At the PBEsol level, MoSi2-type AlAu2 (remark: doubtful) shows a lattice constant c of 8.723 Å and a mean distance from the Au site to its 12 nearest neighbours of 2.893 Å.
In the lab, unstrained MgC2 (P42/mnm) shows a = 3.934, c = 5.021 Å (powder, diffraction). In the lab, unstrained MgC2 (tetragonal, P42/mnm) shows a density of 2.1 g/cm³. According to HSE06, MgC2 (P42/mnm) (+3% biaxial strain in the (100) plane) has a lattice constant c of 5.090 Å, a density of 2.053 g/cm³, a mean distance to the nearest neighbour of 1.547 Å, a shortest distance from C to its first shell of neighbours of 1.244 Å, a longest distance from C to its first shell of neighbours of 1.244 Å and a strain normal to the (100) plane of -3.234 %.
According to r²SCAN, Ti4W5 (P-3m1) (+1% biaxial strain in the (10-10) plane) has a lattice constant c of 8.147 Å, a density of 12.67 g/cm³, a mean distance to the nearest neighbour of 2.629 Å, a shortest distance from Ti to its first shell of neighbours of 2.621 Å, a longest distance from Ti to its first shell of neighbours of 3.192 Å and a strain normal to the (10-10) plane of -0.996 %.
At the r²SCAN level, BFe2Ni (I-4) (+1.5% axial strain in the [100] direction) shows a lattice constant c of 4.223 Å, a density of 7.758 g/cm³, a mean distance to the nearest neighbour of 2.133 Å, a shortest distance from Ni to its first shell of neighbours of 2.111 Å, a longest distance from Ni to its first shell of neighbours of 2.730 Å and a mean transverse strain of -0.520 %.
Experiment gives F6LiOs (R-3) a = 5.106, c = 13.611 Å (299 K, synchrotron powder XRD). According to HSE06, F6LiOs (R-3) has a lattice constant c of 13.61 Å, a density of 4.719 g/cm³ and a mean distance to the nearest neighbour of 1.908 Å.
According to r²SCAN, C2MoN4RuTa4 (Cm) (+1.5% isotropic strain within the (001) plane) (remark: doubtful: the cells may differ in a second way, such as a distortion that only some of them made, so their differences needn't come from the stated change) has a lattice constant c of 5.265 Å, a density of 11.90 g/cm³, a mean distance to the nearest neighbour of 2.042 Å, a shortest distance from Ru to its first shell of neighbours of 2.042 Å, a longest distance from Ru to its first shell of neighbours of 2.503 Å and a strain normal to the (001) plane of -2.104 %.
According to r²SCAN, Hf3InN2 (P6_3/mmc) (P = 16 GPa) (remark: doubtful) has a lattice constant c of 19.69 Å.
In the lab, unstrained Al3Ni2 (P-3m1) shows a density of 4.787 g/cm³ (X-ray). At the r²SCAN level, Al3Ni2 (I4/mmm) (+2.4% axial strain in the [100] direction) shows a lattice constant c of 14.07 Å, a density of 5.277 g/cm³, a mean distance to the nearest neighbour of 2.462 Å, a shortest distance from Al to its first shell of neighbours of 2.439 Å, a longest distance from Al to its first shell of neighbours of 3.037 Å and a mean transverse strain of -0.992 %.
When unstrained Bi2O2Se (I4/mmm) is measured, a = 3.891, c = 12.21 Å (quoted from Boller 1973). At the HSE06 level, Bi2O2Se (I4/mmm) (+0.75% uniaxial strain along [100]) shows a lattice constant c of 12.22 Å, a density of 9.525 g/cm³, a mean distance to the nearest neighbour of 2.501 Å, a shortest distance from Se to its first shell of neighbours of 3.287 Å, a longest distance from Se to its first shell of neighbours of 3.904 Å and a mean transverse strain of -0.223 %.
According to r²SCAN, Ir2Mo5Ti (P-4m2) (+1.5% axial strain in the [100] direction) has a lattice constant c of 4.928 Å, a density of 12.22 g/cm³, a mean distance to the nearest neighbour of 2.543 Å, a shortest distance from Mo to its first shell of neighbours of 2.460 Å, a longest distance from Mo to its first shell of neighbours of 3.085 Å and a mean transverse strain of -0.349 %.
At the r²SCAN level, Al3B4N7 (R3m) (-0.5% uniaxial strain along [11-20]) shows a lattice constant c of 48.27 Å, a density of 3.365 g/cm³, a mean distance to the nearest neighbour of 1.617 Å, a shortest distance from B to its first shell of neighbours of 1.520 Å, a longest distance from B to its first shell of neighbours of 1.717 Å and a mean transverse strain of 0.116 %.
At the HSE06 level, Al7P4Sb3 (R3) (-1% isotropic strain within the (11-20) plane) shows a lattice constant c of 9.875 Å, a density of 3.420 g/cm³, a mean distance to the nearest neighbour of 2.425 Å, a shortest distance from Sb to its first shell of neighbours of 2.611 Å, a longest distance from Sb to its first shell of neighbours of 2.648 Å and a strain normal to the (11-20) plane of 0.664 %.
According to r²SCAN, Ge2LaTa2 (I4/mmm) (-1.5% isotropic strain within the (100) plane) has a lattice constant c of 12.04 Å, a density of 10.48 g/cm³, a mean distance to the nearest neighbour of 2.741 Å, a shortest distance from La to its first shell of neighbours of 3.190 Å, a longest distance from La to its first shell of neighbours of 3.190 Å and a strain normal to the (100) plane of 1.913 %.
According to PBEsol, Au4CuGa2Mn (P4/mmm) (remark: not the ground state; doubtful) has a lattice constant c of 5.860 Å.
At the PBEsol level, PuRh2Si2 (I4/mmm) (+1% isotropic strain within the (100) plane) (remark: not the ground state) shows a lattice constant c of 10.16 Å, a density of 10.38 g/cm³, a mean distance to the nearest neighbour of 2.517 Å, a shortest distance from Si to its first shell of neighbours of 2.376 Å, a longest distance from Si to its first shell of neighbours of 2.466 Å and a strain normal to the (100) plane of -0.891 %.
Measurements on unstrained Ba3In2O6 (I4/mmm) find a = 4.187, c = 21.704 Å (diffraction). At the r²SCAN level, Ba3In2O6 (I4/mmm) (-1.5% axial strain in the [100] direction) shows a lattice constant c of 21.71 Å, a density of 6.409 g/cm³, a mean distance to the nearest neighbour of 2.253 Å, a shortest distance from Ba to its first shell of neighbours of 2.564 Å, a longest distance from Ba to its first shell of neighbours of 2.792 Å and a mean transverse strain of 0.627 %.